Computed values

Task: estimate the r2SCAN+D3(BJ) result for Zr5NbCN5 (P4/mmm).
Answer: N(E) within ~0.4 eV of EF 0.274 states/eV per atom

Q: What does PBEsol+DMFT give for La2Ru3Fe (R-3m)?
A: The long-time d-shell moment in the paramagnet (maximum over sites) is 2.203 μ_B and the maximum instantaneous local moment of a d shell is 2.579 μ_B.

Task: estimate the r2SCAN result for Ir2Cu3Al3 (11-20) (P3m1) (d_slab = 10.4 Å).
Answer: surface energy γ 1.70 J/m²

Q: What does LDA give for the Mg_In defect in Bi2Te3-type indium(III) telluride (1 out of 14)?
A: The N(E) within ~0.4 eV of EF is 0.412 states/eV per atom.

Q: What does PBEsol give for SrLaTeSe (R3m)?
A: The computed Eg is 0.00 eV.

Q: What does DD-PBE0 give for Ga substituting for Ti in Ba2TiO4 (P21/c) (1 in 4)?
A: The computed ε(lowest unoccupied) − ε(highest occupied) is 3.271 eV, the total magnetic moment per cell is 1 μ_B and the maximum local spin moment is 0.736 μ_B.

Task: estimate the r2SCAN+SOC result for a neutral Au-on-Pd antisite (site 1 of 3) in Pd5AuIn6 (P2/m) (24-atom cell) (remark: doubtful).
Answer: N(E) within ~0.4 eV of EF 0.297 states/eV per atom

Task: estimate the PBEsol+SOC result for L10 CoNi.
Answer: magnetization M 1.14 μB per atom
Measurements on CoNi (alloy, Fm-3m) find a saturation moment per atom of 1.235 μB (magnetic induction).

Task: estimate the r2SCAN result for the V_Ta^× defect (6-fold site) in MgTiTa2O8 (C2) (24-atom supercell).
Answer: total magnetic moment per cell 5 μ_B and maximum local spin moment 1.087 μ_B

Q: What does HSE06 give for Zr6MnSnPb (P-6)?
A: The volume per atom is 21.7 Å³/atom.

Q: What does LDA give for U2Ir2In (P4/mbm)?
A: The magnetization M is 0.14 μB per atom.

Task: estimate the r2SCAN result for CoNi3Cu2 (110) (P4mm) (d_slab = 5.2 Å).
Answer: average nearest-neighbor distance 2.425 Å, vertical distance between the film's topmost and bottommost nuclei 3.508 Å and closest atom–atom distance 2.376 Å